{"formula": "monoclinic KGdPdO3", "sg": "C2/m, monoclinic", "xc": "PBE+U", "a [angstrom]": 13.15, "unit cell dimension b [angstrom]": 3.929, "cell parameter along the c axis [angstrom]": 7.519, "lattice parameter β (conventional cell) [degrees]": 104.5, "expt.": "a = 13.021, b = 3.91, c = 7.321 Å (294 K, X-ray diffraction, on the paper's own axes)"}
{"formula": "Cd2SSe", "sg": "Pm", "case": "-1.5% uniaxial strain along [100]", "xc": "PBEsol", "a [angstrom]": 7.196, "unit cell dimension b [angstrom]": 4.248, "cell parameter along the c axis [angstrom]": 13.80, "calculated density [g cm⁻³]": 5.288, "⟨dNN⟩ [angstrom]": 2.550, "shortest bond length from Cd to its first coordination sphere [angstrom]": 2.518}
{"formula": "rock-salt PbSe", "sg": "Fm-3m", "case": "+1% biaxial strain in the (111) plane", "xc": "PBE", "a [angstrom]": 6.239, "calculated density [g cm⁻³]": 7.829, "⟨dNN⟩ [angstrom]": 3.119, "shortest bond length from Se to its first coordination sphere [angstrom]": 3.119, "largest Se–ligand distance in the first coordination shell [angstrom]": 3.119, "strain along the (111) plane normal [%]": -1.009, "expt.": "unstrained PbSe (Fm-3m): a = 6.15 Å (300 K); unstrained PbSe (clausthalite, Fm-3m): density 8.28 g/cm³ (calculated from X-ray cell)"}
{"formula": "pyrite-type CdSe2", "xc": "PBEsol", "a [angstrom]": 6.612, "calculated density [g cm⁻³]": 6.211, "⟨dNN⟩ [angstrom]": 2.518, "expt.": "a = 6.615 Å"}
{"formula": "W2GeSi3", "sg": "Pm", "case": "-3% uniaxial strain along [001]", "xc": "r2SCAN", "a [angstrom]": 4.585, "unit cell dimension b [angstrom]": 4.604, "cell parameter along the c axis [angstrom]": 7.696, "calculated density [g cm⁻³]": 10.72, "⟨dNN⟩ [angstrom]": 2.540, "shortest bond length from Si to its first coordination sphere [angstrom]": 2.509}
{"formula": "EuGaO3", "sg": "C2/m", "case": "-0.8% uniaxial strain along [100]", "xc": "PBEsol", "a [angstrom]": 12.80, "unit cell dimension b [angstrom]": 3.683, "cell parameter along the c axis [angstrom]": 5.823, "calculated density [g cm⁻³]": 6.536, "⟨dNN⟩ [angstrom]": 1.973, "shortest bond length from Eu to its first coordination sphere [angstrom]": 2.292}
{"formula": "In2Ga3P5", "sg": "R3m", "xc": "PBEsol", "a [angstrom]": 3.969, "cell parameter along the c axis [angstrom]": 48.83, "calculated density [g cm⁻³]": 4.441, "⟨dNN⟩ [angstrom]": 2.389, "shortest bond length from In to its first coordination sphere [angstrom]": 2.486, "largest In–ligand distance in the first coordination shell [angstrom]": 2.541}
{"formula": "cubic perovskite CaVO3", "case": "pressure: 9 GPa", "xc": "PBE", "a [angstrom]": 3.749, "calculated density [g cm⁻³]": 4.380, "⟨dNN⟩ [angstrom]": 2.030, "shortest bond length from V to its first coordination sphere [angstrom]": 1.875, "largest V–ligand distance in the first coordination shell [angstrom]": 1.875, "volume strain εV [%]": -4.260, "expt.": "CaVO3 (cubic perovskite, Pm-3m) at ambient pressure: a = 3.76 Å; CaVO3 (perovskite type, Pnma) at ambient pressure: density 4.291 g/cm³ (X-ray cell volume)"}
{"formula": "tetragonal CuBiO2", "sg": "P4mm, tetragonal", "case": "pressure: 8 GPa", "xc": "PBEsol", "a [angstrom]": 3.968, "cell parameter along the c axis [angstrom]": 3.237, "calculated density [g cm⁻³]": 9.923, "⟨dNN⟩ [angstrom]": 2.086, "shortest bond length from O to its first coordination sphere [angstrom]": 2.009, "largest O–ligand distance in the first coordination shell [angstrom]": 2.009}
{"formula": "trigonal Ge2As2Te5", "sg": "P-3m1, trigonal", "xc": "rVV10", "a [angstrom]": 4.224, "cell parameter along the c axis [angstrom]": 16.92, "calculated density [g cm⁻³]": 5.927, "⟨dNN⟩ [angstrom]": 2.960, "shortest bond length from Te to its first coordination sphere [angstrom]": 2.892, "largest Te–ligand distance in the first coordination shell [angstrom]": 3.091, "expt.": "a = 4.084, c = 17.01 Å (trigonal), density 6.3 g/cm³ (trigonal, X-ray density)"}
{"formula": "orthorhombic AuSbSn2O6", "sg": "Pmm2, orthorhombic", "xc": "PBE", "a [angstrom]": 4.006, "unit cell dimension b [angstrom]": 8.498, "cell parameter along the c axis [angstrom]": 4.102, "calculated density [g cm⁻³]": 7.755, "⟨dNN⟩ [angstrom]": 2.111}
{"formula": "Au", "sg": "Fm-3m", "xc": "PBEsol", "a [angstrom]": 4.078, "calculated density [g cm⁻³]": 19.29, "⟨dNN⟩ [angstrom]": 2.884, "expt.": "a = 4.07 Å (face-centered cubic, 293 K, printed as angstrom, possibly old kX scale), density 19.3 g/cm³ (pure)"}
{"formula": "rhombohedral Rb2MgFeF6", "sg": "R-3m, rhombohedral", "xc": "PBE+U", "a [angstrom]": 6.070, "cell parameter along the c axis [angstrom]": 29.36}
{"formula": "Co2PtPd", "sg": "Pmmm", "case": "-1.5% biaxial strain in the (001) plane", "xc": "PBEsol", "a [angstrom]": 2.600, "unit cell dimension b [angstrom]": 3.615, "cell parameter along the c axis [angstrom]": 5.338, "calculated density [g cm⁻³]": 13.88, "⟨dNN⟩ [angstrom]": 2.593, "shortest bond length from Pd to its first coordination sphere [angstrom]": 2.600}
{"formula": "tetragonal Sr2NbSnO6", "sg": "P4/mmm, tetragonal", "case": "pressure: 6 GPa", "xc": "PBEsol", "a [angstrom]": 5.670, "cell parameter along the c axis [angstrom]": 3.994, "calculated density [g cm⁻³]": 6.245, "⟨dNN⟩ [angstrom]": 2.165, "Nb-site bond length averaged over the 6 nearest neighbours [angstrom]": 1.999}
{"formula": "orthorhombic SrTiO3", "sg": "Imma, orthorhombic", "xc": "r2SCAN", "a [angstrom]": 5.532, "unit cell dimension b [angstrom]": 7.819, "cell parameter along the c axis [angstrom]": 5.538, "calculated density [g cm⁻³]": 5.087, "⟨dNN⟩ [angstrom]": 2.098, "expt.": "SrTiO3 (Pm-3m): density 5.13 g/cm³ (specific gravity)"}